Computed values

GGA-PBEsol run on silver chromium dioxide in C2/m, #12, +1.5% biaxial (010) strain at constant perpendicular cell length finished: largest on-site spin moment = 2.658 μB, E(ε) − E(0) = 6.022 meV atom⁻¹, mean in-plane normal stress in the tension-positive convention = 5.760 GPa
HSE06@PBE run on PbFCl in F4̄3m, #216, in the unit cell of BaFCl finished: calculated direct band gap = 5.090 eV [measured: unstrained PbFCl (P4/nmm): optical gap = 4.59 eV (single crystal, transmission edge)]
HSE06@PBE run on Cs₂PbF₆ in Fm3̄m, #225, at p = 0.5 GPa finished: calculated E_gap = 5.8 eV
PET-OMAD-S (machine-learned potential) run on BiSbTe₃, two-dimensional (2D) nanosheet, both in-plane lattice constants changed by +1.5% (remark: without LO-TO splitting) finished: ω_max(Γ) = 165 1/cm
GGA-PBEsol run on CaPbHfTiO₆ in Pm, #6, at p = 3 GPa (remark: doubtful: the cells may differ in a second way, such as a distortion that only some of them made, so their differences needn't come from the stated change) finished: cell volume per atom = 13 Å3/atom
r²SCAN run on CdHgZnSe3 in Cm finished: CBM effective mass = 0.06 m₀
PET-OMat-S (machine-learned potential) run on Rb₄WS₄ in P4̄3m, #215 finished: lowest zone-center optical phonon frequency (negative if imaginary) = 33.40 1/cm
GGA-PBE run on InGaAs₂ in Cm, #8, 39% unlike-species pairs, Cm ordering (remark: doubtful: it includes the strain energy of another functional's geometry) finished: total energy with respect to the Cm configuration with 56% unlike-atom pairs = 2.359 meV atom⁻¹
GGA-PBEsol run on Mg3Sb2 in P-3m1, on the lattice of Mg3Bi2 finished: Hill shear modulus = 12.03 GPa, Hill-averaged Young's modulus = 32.22 GPa, stiffness matrix element C11 = 61.38 GPa, stiffness matrix element C12 = 28.23 GPa, stiffness matrix element C13 = 14.30 GPa, stiffness matrix element C33 = 64.39 GPa [measured: unstrained Mg3Sb2 (P-3m1): shear modulus = 15.7 GPa (resonant ultrasound spectroscopy), Young's modulus = 41 GPa (approximate value)]
AM05 run on magnesium silicon diphosphide in P3m1, #156, in the unit cell of MgSiAs₂ finished: lowest zone-center optical phonon frequency (negative if imaginary) = 95.49 1/cm
GGA-PBEsol run on MgZnO₂ in P3m1, #156, +3% biaxial (112̄0) strain at constant perpendicular cell length finished: lowest zone-center optical phonon frequency (negative if imaginary) = 131.1 1/cm, average ε_∞ = 3.912
vdW-DF-cx run on Ge₂InTaO₆ in P4/mmm, #123 finished: CBM effective mass = 0.28 m₀
SevenNet-0 (machine-learned potential) run on Cu₇Zn in P2/m, #10, +0.8% biaxial strain parallel to (001) finished: E(ε) − E(0) = 0.924 meV atom⁻¹, mean in-plane normal stress in the tension-positive convention = 1.493 GPa
GGA-PBE run on Ta₂CoC₂ in P4/mnc, #128 finished: largest on-site spin moment = 0.000 μB
r²SCAN run on YScIn₂N₄ in R3̄m, #166, under uniaxial strain of -1.5% in the [112̄0] direction finished: ε(0) = 41
GGA-PBEsol run on matlockite-type BaFCl in P4/nmm, #129 finished: cell volume per atom = 23 Å3/atom [measured: volume = 23.56 Å³/atom (diffraction)]
GGA-PBE run on titanium(III) nitride finished: crystal density = 5.364 g/cc, mean nearest-neighbour distance = 2.124 Å, lattice constant a = 4.247 Å, avg. NN distance at the Ti site (6 neighbors) = 2.124 Å [measured: density = 5.4 g/cm³ (cubic (fcc)), a = 4.24 Å (rock salt, 300 K)]
GGA-PBE run on Sr₂HfZrO₆ in P2₁/c, #14 finished: cell volume per atom = 14 Å3/atom
GFN1-xTB (tight binding) run on gamma-Si3N4 in Fd-3m, -0.8% biaxial strain in the (110) plane finished: CBM effective mass = 1.05 m₀ [measured: Si3N4 (amorphous): electron mass = 0.5 m_e (film, approximate value)]
PBEsol0 run on Ga4SbAs3 in P-43m finished: calculated direct band gap = 1.346 eV [measured: GaAs0.75Sb0.25 (alloy, F-43m): band gap = 1.08 eV (film, 300 K, photoemission)]
r²SCAN run on SrCr₂SiO₆ in Cc, #9 finished: largest on-site spin moment = 2.950 μB
r²SCAN run on Cd₇Sn in P4/mmm, #123 finished: ΔH_f = 0.1 eV atom⁻¹
GGA-PBE run on LiAu2Sb2 in I4/mmm, at 2 GPa finished: mean nearest-neighbour distance = 2.920 Å
GGA-PBEsol run on SnSi₃O₈ in Pmm2, #25 (remark: doubtful: it includes the strain energy of another functional's geometry) finished: relative energy E_rel (reference: Immm ordering) = 19.14 meV atom⁻¹
SevenNet-l3i5 (machine-learned potential) run on Hg₃Zn₂S₃Se₂ in R3m, #160 finished: lowest zone-center optical phonon frequency (negative if imaginary) = 21.16 1/cm
GGA-PBEsol run on tetragonal BaFe2As2 in I4/mmm, -0.8% uniaxial strain along [001] finished: DOS within ~0.2 eV of E_F = 0.607 states/eV per atom, E(ε) − E(0) = 0.149 meV atom⁻¹, uniaxial stress (tension positive) = -0.450 GPa
HSE06@PBE run on Ga₄PAs₃ in P3m1, #156, at p = 3 GPa finished: calculated E_gap = 1.4 eV [measured: Ga4PAs3 (alloy, F-43m): band gap = 1.72 eV (film, photoluminescence)]
r²SCAN run on TaNb3As2P2 in Cm, +2% biaxial strain in the (001) plane, other dimensions held finished: E(ε) − E(0) = 16.09 meV atom⁻¹, mean in-plane normal stress in the tension-positive convention = 7.608 GPa
GGA-PBE run on sodium lanthanum titanate in P4/mmm, #123 finished: calculated direct band gap = 2.219 eV
GGA-PBEsol run on Lu₂InGaSe₆ in P6̄m2, #187, at p = 6 GPa finished: cell volume per atom = 24 Å3/atom
PET-OMat-S (machine-learned potential) run on FeCoPdCu in Pmmm, #47 (remark: without LO-TO splitting) finished: ω_max(Γ) = 252 1/cm
MACE-MPA-0 (machine-learned potential) run on Mn₂Cu₃ in C2/m, #12, +2% biaxial strain parallel to (001) finished: E(ε) − E(0) = 3.581 meV atom⁻¹, mean in-plane normal stress in the tension-positive convention = 1.962 GPa